Computed values

## Zr2Co2Zn (P4/mbm)
r²SCAN results
Wulff-averaged surface energy: 1.81 J m-2
percentage of total facet area from the dominant form in the equilibrium morphology: 40 %
flatness of the equilibrium crystal shape: 1
particle elongation (Gibbs–Wulff construction): 1
equilibrium morphology sphericity: 0.96
formation energy ΔEf for a 5 nm crystallite: -0.001 eV per atom

## Ra₄Sn₄O₁₁ (Amm2, #38), neutral vacancy on the oxygen sublattice (V_O), O-rich
r²SCAN results
formation energy: 2.92 eV

## XeNO3F (P21/c)
DD-r2SCANH with spin-orbit coupling results
offset of the lowest direct gap above the band gap computed with DD-r²SCANH: 0.03 eV

## InGaO₃ II
HSE06+D3 results
formation energy: -1.87 eV per atom

## SrTm₂S₄ (Pnma, #62)
r²SCAN results
CB to CB+1 separation ΔE at the CBM k-point: 0.68 eV
minimum splitting between the top two valence bands near the VBM: 0.06 eV
hole effective mass in the lightest direction: 0.48 m₀
hole effective mass in the heaviest direction: 2.50 m₀
depth of the highest opposite-spin valence state below the valence band maximum: 0.00 eV
VB1–VB2 splitting at the VBM: 0.21 eV

## CdZnS₂ (P-4m2, #115)
a hybrid's calculation of manganese's light (HSE06 ΔSCF on r2SCAN+U's structure, scaled to measurement) results
luminescence energy of divalent manganese: 2.176 eV

## Zr3C2 (R-3m)
OFR2 results
formation energy: -0.88 eV per atom

## Tb₂PbTe (I4₁/amd, #141)
r2SCAN+rVV10 results
rigidity modulus: 37 GPa
Young's modulus (Y): 92 GPa

## LuThIr4 (F-43m)
r²SCAN results
formation energy: -0.86 eV per atom

## Ca₇Cu₁₆MnS₁₆ (P-3m1, #164)
r²SCAN results
volume: 16.9 Å³/atom

## CaAl2Se2S2 (Fddd)
HSE results
volume: 23.5 Å³/atom

## Cu₆₃Sb (Fm-3m, #225)
r²SCAN results
volumetric mass density: 9.21 g cm⁻³
energy above the convex hull of competing phases: 12 meV per atom
cohesive energy: 3.86 eV per atom
N(EF): 0.28 per eV per atom

## Y₃In (P6₃/mmc, #194)
r²SCAN results
magnetization M: 0.46 μB per atom

## TiTaC (P3m1)
r²SCAN results
magnetization M: 0.17 μB per atom

## In₂CrTe₄ (P-3m1, #164)
r2SCAN+rVV10 results
remark: the magnetic order is undecided
magnetization M: 0.56 μB per atom

## rhombohedral LaAlO₃ (R-3c, #167)
HSE results
calculated band gap Eg: 5.48 eV
experimental value: band gap 5.6 eV (perovskite)